HSEsol predicts that hexagonal ZrCl₃ (P6₃/mcm) has a calculated electronic band gap of 0.00 eV. GGA-PBEsol predicts that NbRuCo3Cu3 (P-4m2) has a calculated electronic band gap of 0.00 eV. GW (G₀W₀@PBE) gives trigonal Mo₂S₂SeTe (P3m1) ((0001) plane strained biaxially by -3%) a calculated electronic band gap of 0.92 eV. Experimentally, ZrO2 (phase not stated) has a band gap of 5.8 eV (gate oxide). HSE gives polar orthorhombic ZrO₂ ((100) plane strained biaxially by +1%) a calculated electronic band gap of 5.46 eV. When MoO3 (Pnma) is measured, the optical gap is 3.0 eV (optical absorption). HSE06@PBE predicts that MoO₃-II has a calculated electronic band gap of 3.35 eV. r²SCAN predicts that HgZnSeTe (Pmm2) has a calculated electronic band gap of 0.19 eV. PBE+D3(BJ) gives trigonal VSnTe₄ (P-3m1) a calculated electronic band gap of 0.00 eV. GGA-PBE gives tetragonal GaAl₇As₈ (P-4m2) ((001) plane strained biaxially by +1%) a calculated electronic band gap of 1.33 eV. GGA-PBEsol gives cubic NaLiTi₄O₈ (F-43m) a calculated electronic band gap of 0.00 eV. LDA gives trigonal Al₂PSb (P3m1) (-3% [11-20] uniaxial strain, lateral dimensions fixed) (remark: doubtful: the gap is so narrow that the bands may be crossed or inverted) a calculated electronic band gap of 0.12 eV. HSE gives trigonal SnSiC₂ (P3m1) ((0001) plane strained biaxially by +2.4%) a calculated electronic band gap of 1.99 eV. GGA-PBE gives tetragonal ZrTaB₂ (P4/mmm) a calculated electronic band gap of 0.00 eV. Measurements on unstrained Ba2YNbO6 (Fm-3m) find a band gap of 3.8 eV (powder, diffuse reflectance). HSE06@PBE gives Ba2YNbO6 (Fm-3m) (+0.75% biaxial strain in the (110) plane) a calculated electronic band gap of 4.76 eV. HSE predicts that WMoO6 (Amm2) has a calculated electronic band gap of 1.21 eV. In experiments on unstrained AgI (phase not stated), the band gap is 2.8 eV (298 K). r²SCAN0 gives tetragonal AgI (P4/nmm) ((001) plane strained biaxially by -1.5%) a calculated electronic band gap of 3.18 eV. Experimentally, unstrained CaF2 (Fm-3m) has a band gap of 12.5 eV. HSE06@PBE predicts that cubic CaF₂ (+2.4% equibiaxial strain in (001), other strain components zero) has a calculated electronic band gap of 9.14 eV.